Simulation summary

At the PBEsol level, the (10-10) surface of AgCl (P63mc) (14.6 Å film) shows an ionisation energy of 6.38 eV. Measurements on AgCl (Fm-3m) find an ionisation energy of 6 eV (photoemission threshold).

According to LDA, a sheet of MoSeTe (R3m) (1 layer) (remark: doubtful) has an ionisation energy of 5.74 eV.

At the PBEsol level, the (100) surface of rutile TiO2 (P42/mnm) (9.2 Å film) shows an ionisation energy of 7.69 eV. Experimentally, TiO2 (P42/mnm) has an ionisation energy of 7.36 eV (single crystal, (001) face, photoelectron spectroscopy).

According to rev-vdW-DF2, a (110)-oriented ZnSe surface (slab thickness = 10.0 Å) has an ionisation energy of 5.80 eV. As measured, it has an ionisation energy of 6.82 eV ((110) face).

At the PBEsol+D3(BJ) level, a (110)-oriented alpha-InCuSe2 surface (slab thickness = 8.2 Å) shows an ionisation energy of 5.05 eV. In experiments on InCuSe2 (I-42d), the ionisation energy is 5.65 eV (single crystal, (011) face, photoelectron spectroscopy).

At the SCAN level, a (001)-oriented α-cristobalite GeO2 surface (slab thickness = 7.2 Å) shows an ionisation energy of 8.35 eV.

According to HSE06@PBE, a freestanding sheet of Sn2S3Se (Cm) (2 layers thick) (remark: doubtful) has an ionisation energy of 6.62 eV.

According to PBE, a (110)-oriented zincblende CdO surface (slab thickness = 3.6 Å) has an ionisation energy of 5.67 eV.

At the PBE level, a (11-20)-oriented ScH2Cl surface (P6/mmm) (slab thickness = 5.4 Å) shows an ionisation energy of 4.66 eV.

According to optB86b-vdW, a freestanding sheet of ZrHf2S6 (R-3) (1L nanosheet) has an ionisation energy of 6.49 eV.

At the HSE06 level, a (110)-oriented slab of WCs2Cl6 (around 7 angstroms thick, outermost chlorine swapped out for fluorine) shows an ionisation energy of 4.12 eV.

According to PBE, a freestanding sheet of PtSnSe3S has an ionisation energy of 5.41 eV.

According to PBEsol, a (010)-oriented PbCdO2 surface (P21/m) (slab thickness = 4.0 Å) has an ionisation energy of 5.09 eV.

At the vdW-DF-cx level, a freestanding sheet of In2ClBr (Amm2) (1L nanosheet) (remark: doubtful) shows an ionisation energy of 4.90 eV.

At the PBEsol level, a (110)-oriented TlCsClI surface (P4mm) (slab thickness = 10.2 Å) shows an ionisation energy of 4.89 eV.

According to LDA, a (010)-oriented Al3GaN4 surface (Cm) (slab thickness = 4.7 Å) has an ionisation energy of 5.67 eV.

At the PBE+D3(BJ) level, a freestanding sheet of SiV2MoO10 (P-4) (1L nanosheet) shows an ionisation energy of 8.30 eV.

At the LDA level, a freestanding sheet of LiSbO2 (P4mm) (2 layers thick) (remark: doubtful) shows an ionisation energy of 4.77 eV.

At the PBEsol level, a (11-20)-oriented GaIn2As2Sb surface (P3m1) (slab thickness = 4.3 Å) shows an ionisation energy of 5.09 eV.

According to PBE, the (110) surface of YSc3InN5 (I4mm) (9.2 Å film) has an ionisation energy of 3.52 eV.

According to PBE, a (100)-oriented slab of ZrO2 (around 9 angstroms thick, outermost zirconium swapped out for hafnium) has an ionisation energy of 5.24 eV.

At the r2SCAN level, the (001) surface of SC16 GaAs (Pa-3) (3.5 Å film) shows an ionisation energy of 5.71 eV. Experiment gives GaAs (F-43m) an ionisation energy of 5.4 eV ((001) face, c(2x8) reconstruction, corrected value, ultraviolet photoemission).

According to r2SCAN+D3(BJ), the (10-10) surface of SnGe (P63mc) (11.2 Å film, hydrogen-capped) has an ionisation energy of 4.50 eV.

According to r2SCAN, the (11-20) surface of GaAl4Sb5 (R3m) (8.7 Å film) has an ionisation energy of 5.05 eV.